DFT results

Fe2Co3Ni3 in P4mm
functional: EAM (force field)
single-crystal elastic constant C44: 107.3 GPa
Poisson's ratio from the Hill-averaged bulk and shear moduli: 0.332
longitudinal wave speed c_L in a polycrystal: 5.277 km s⁻¹
polycrystalline transverse sound velocity: 2.644 km s⁻¹
Debye temperature from elastic constants: 394.9 K

N₅NbTi₃Zr in I4mm
functional: PET-OMat-S (machine-learned potential)
single-crystal elastic constant C44: 109.8 GPa
Poisson's ratio from the Hill-averaged bulk and shear moduli: 0.282
longitudinal wave speed c_L in a polycrystal: 8.454 km s⁻¹
polycrystalline transverse sound velocity: 4.659 km s⁻¹
Debye temperature from elastic constants: 705.5 K

BaHfO₆SrTi in P4/nmm
functional: SevenNet-0 (machine-learned potential)
single-crystal elastic constant C44: 93.29 GPa

Ge₉Sn in R3m
functional: PET-MAD-S 1.6 (machine-learned potential)
single-crystal elastic constant C44: 29.66 GPa
Poisson's ratio from the Hill-averaged bulk and shear moduli: 0.261
empirical Vickers hardness estimate: 4.893 GPa
longitudinal wave speed c_L in a polycrystal: 4.350 km s⁻¹
polycrystalline transverse sound velocity: 2.474 km s⁻¹
Debye temperature from elastic constants: 283.0 K

Hg5S2Se2Te in R3m
functional: PET-OMat-S (machine-learned potential)
single-crystal elastic constant C44: 13.47 GPa

AlIn₂N₄Sc in P3m1
functional: SevenNet-0 (machine-learned potential)
single-crystal elastic constant C44: 45.31 GPa

FeSb₃ skutterudite
functional: PBEsol
single-crystal elastic constant C44: 36.01 GPa
maximum spin magnetic moment on a single atom: 0.897 Bohr magnetons
Poisson's ratio from the Hill-averaged bulk and shear moduli: 0.277
longitudinal wave speed c_L in a polycrystal: 4.532 km s⁻¹
polycrystalline transverse sound velocity: 2.516 km s⁻¹
Debye temperature from elastic constants: 292.8 K
measured: FeSb3 (skutterudite, Im-3): Debye temperature 245 K (film, from elastic constants, nuclear inelastic scattering)

LiIrIn2 in Fm-3m
functional: PBE
single-crystal elastic constant C44: 67.78 GPa
Poisson's ratio from the Hill-averaged bulk and shear moduli: 0.332
longitudinal wave speed c_L in a polycrystal: 3.905 km s⁻¹
polycrystalline transverse sound velocity: 1.957 km s⁻¹
Debye temperature from elastic constants: 251.9 K

Co₂FeNi in P4/mmm
functional: MACE-MPA-0 (machine-learned potential)
single-crystal elastic constant C44: 118.2 GPa
Poisson's ratio from the Hill-averaged bulk and shear moduli: 0.303
longitudinal wave speed c_L in a polycrystal: 5.716 km s⁻¹
polycrystalline transverse sound velocity: 3.036 km s⁻¹
Debye temperature from elastic constants: 450.7 K

BeHg3O4 in I-42m
functional: PET-OMat-S (machine-learned potential)
single-crystal elastic constant C44: 13.93 GPa
Poisson's ratio from the Hill-averaged bulk and shear moduli: 0.417
longitudinal wave speed c_L in a polycrystal: 3.610 km s⁻¹
polycrystalline transverse sound velocity: 1.363 km s⁻¹
Debye temperature from elastic constants: 188.3 K

GeRu₄Si₃ in R3
functional: MACE-MPA-0 (machine-learned potential)
single-crystal elastic constant C44: 97.16 GPa

hcp Zr
functional: PET-OMat-S (machine-learned potential)
single-crystal elastic constant C44: 28.24 GPa
Poisson's ratio from the Hill-averaged bulk and shear moduli: 0.355
longitudinal wave speed c_L in a polycrystal: 4.425 km s⁻¹
polycrystalline transverse sound velocity: 2.096 km s⁻¹
Debye temperature from elastic constants: 245.4 K
measured: C44 32 GPa (single crystal, ultrasonic), Poisson's ratio 0.35 (298 K, grade 702, commercial purity), longitudinal speed of sound 4.648 km/s, transverse speed of sound 2.3 km/s, Debye temperature 291 K (compiled low-temperature limit)

BaO₈P₂Sn in P-3m1
functional: PET-OMat-S (machine-learned potential)
single-crystal elastic constant C44: 35.49 GPa

Cs2MgS2O6 in R-3m
functional: MACE-MPA-0+D3(BJ) (machine-learned potential)
single-crystal elastic constant C44: 19.22 GPa
Poisson's ratio from the Hill-averaged bulk and shear moduli: 0.283
longitudinal wave speed c_L in a polycrystal: 4.327 km s⁻¹
polycrystalline transverse sound velocity: 2.382 km s⁻¹
Debye temperature from elastic constants: 308.7 K

Ti2TaRu3 in P4/mmm
functional: PET-OMAD-S (machine-learned potential)
single-crystal elastic constant C44: 89.88 GPa
Poisson's ratio from the Hill-averaged bulk and shear moduli: 0.320
longitudinal wave speed c_L in a polycrystal: 5.546 km s⁻¹
polycrystalline transverse sound velocity: 2.852 km s⁻¹
Debye temperature from elastic constants: 389.2 K

AlGaInSb₃ in P3m1
functional: PBE
single-crystal elastic constant C44: 21.88 GPa
Poisson's ratio from the Hill-averaged bulk and shear moduli: 0.262
empirical Vickers hardness estimate: 3.655 GPa
longitudinal wave speed c_L in a polycrystal: 3.890 km s⁻¹
polycrystalline transverse sound velocity: 2.210 km s⁻¹
Debye temperature from elastic constants: 229.9 K

AuInSn₂ in P-3m1
functional: PET-MAD-S 1.6 (machine-learned potential)
single-crystal elastic constant C44: 13.60 GPa
Poisson's ratio from the Hill-averaged bulk and shear moduli: 0.358
longitudinal wave speed c_L in a polycrystal: 2.717 km s⁻¹
polycrystalline transverse sound velocity: 1.279 km s⁻¹
Debye temperature from elastic constants: 144.0 K

Ag2CuIn in P3m1
functional: PET-MAD-S 1.6 (machine-learned potential)
single-crystal elastic constant C44: 36.45 GPa
Poisson's ratio from the Hill-averaged bulk and shear moduli: 0.354
longitudinal wave speed c_L in a polycrystal: 3.462 km s⁻¹
polycrystalline transverse sound velocity: 1.647 km s⁻¹
Debye temperature from elastic constants: 212.6 K

wurtzite InSb in P63mc
functional: PBE
single-crystal elastic constant C44: 15.66 GPa
Poisson's ratio from the Hill-averaged bulk and shear moduli: 0.279
empirical Vickers hardness estimate: 2.873 GPa
longitudinal wave speed c_L in a polycrystal: 3.397 km s⁻¹
polycrystalline transverse sound velocity: 1.880 km s⁻¹
Debye temperature from elastic constants: 188.0 K
measured: InSb (F-43m): longitudinal speed of sound 3.7 km/s, transverse speed of sound 1.91 km/s (293 K), Debye temperature 203 K (referred to 0 K); InSb (sphalerite, F-43m): Poisson's ratio 0.27; InSb (zincblende, F-43m): Knoop hardness 223 kgf/mm² (300 K)

Ga3Al3PAs5 in P3m1
functional: PET-OMat-S+D3(BJ) (machine-learned potential)
single-crystal elastic constant C44: 36.42 GPa
Poisson's ratio from the Hill-averaged bulk and shear moduli: 0.260
empirical Vickers hardness estimate: 6.221 GPa
longitudinal wave speed c_L in a polycrystal: 5.434 km s⁻¹
polycrystalline transverse sound velocity: 3.096 km s⁻¹
Debye temperature from elastic constants: 363.4 K

CrNZr₂ in P6₃/mmc
functional: MACE-MPA-0 (machine-learned potential)
single-crystal elastic constant C44: 29.91 GPa

CoMgO₆Zn₄ in P3m1
functional: MACE-MPA-0 (machine-learned potential)
remark: not the ground state
single-crystal elastic constant C44: 37.84 GPa

LaYTi2O6 in P4/mmm
functional: MACE-MPA-0 (machine-learned potential)
single-crystal elastic constant C44: 57.20 GPa

MgScSe2I in I-4m2
functional: PET-OMAD-S (machine-learned potential)
single-crystal elastic constant C44: 14.81 GPa
Poisson's ratio from the Hill-averaged bulk and shear moduli: 0.348
longitudinal wave speed c_L in a polycrystal: 3.882 km s⁻¹
polycrystalline transverse sound velocity: 1.874 km s⁻¹
Debye temperature from elastic constants: 204.5 K

paraelectric LiO₃Ta
functional: SevenNet-l3i5 (machine-learned potential)
single-crystal elastic constant C44: 98.18 GPa

AsK₃ in P6₃/mmc, same cell size and shape as K₃P
functional: PET-OMAD-S+D3(BJ) (machine-learned potential)
single-crystal elastic constant C44: 6.69 GPa
Poisson's ratio from the Hill-averaged bulk and shear moduli: 0.283
longitudinal wave speed c_L in a polycrystal: 3.659 km s⁻¹
polycrystalline transverse sound velocity: 2.011 km s⁻¹
Debye temperature from elastic constants: 211.3 K

wurtzite MgO in P63mc, on the lattice of ZnO
functional: PET-OMat-S (machine-learned potential)
single-crystal elastic constant C44: 54.31 GPa
Poisson's ratio from the Hill-averaged bulk and shear moduli: 0.280
longitudinal wave speed c_L in a polycrystal: 8.179 km s⁻¹
polycrystalline transverse sound velocity: 4.522 km s⁻¹
Debye temperature from elastic constants: 647.9 K
measured: unstrained MgO (Fm-3m): Poisson's ratio 0.173 (isotropic-solid value), transverse speed of sound 6.04 km/s (isotropic average), Debye temperature 946 K (limit as T approaches 0 K); unstrained MgO (rock salt, Fm-3m): longitudinal speed of sound 9.709 km/s (293 K, Hill average of single-crystal constants, resonance)

Ni2NCl in P-4m2
functional: PET-OMat-S (machine-learned potential)
single-crystal elastic constant C44: 3.81 GPa
Poisson's ratio from the Hill-averaged bulk and shear moduli: 0.411
longitudinal wave speed c_L in a polycrystal: 4.349 km s⁻¹
polycrystalline transverse sound velocity: 1.687 km s⁻¹
Debye temperature from elastic constants: 239.9 K

2H-S₂Sn in P-3m1
functional: PET-MAD-S 1.6+D3(BJ) (machine-learned potential)
single-crystal elastic constant C44: 10.38 GPa
Poisson's ratio from the Hill-averaged bulk and shear moduli: 0.260

Li₈O₆Ti in P6₃cm
functional: rigid-ion Morse (force field)
single-crystal elastic constant C44: 41.48 GPa
Poisson's ratio from the Hill-averaged bulk and shear moduli: 0.338
longitudinal wave speed c_L in a polycrystal: 8.240 km s⁻¹
polycrystalline transverse sound velocity: 4.077 km s⁻¹
Debye temperature from elastic constants: 637.4 K

AlGa₂InO₆ in P-3m1
functional: MACE-MPA-0 (machine-learned potential)
single-crystal elastic constant C44: 98.99 GPa
Poisson's ratio from the Hill-averaged bulk and shear moduli: 0.322
longitudinal wave speed c_L in a polycrystal: 6.892 km s⁻¹
polycrystalline transverse sound velocity: 3.535 km s⁻¹
Debye temperature from elastic constants: 529.6 K

C₂SiZr in P6₃mc
functional: PET-OMat-S+D3(BJ) (machine-learned potential)
single-crystal elastic constant C44: 19.44 GPa
Poisson's ratio from the Hill-averaged bulk and shear moduli: 0.364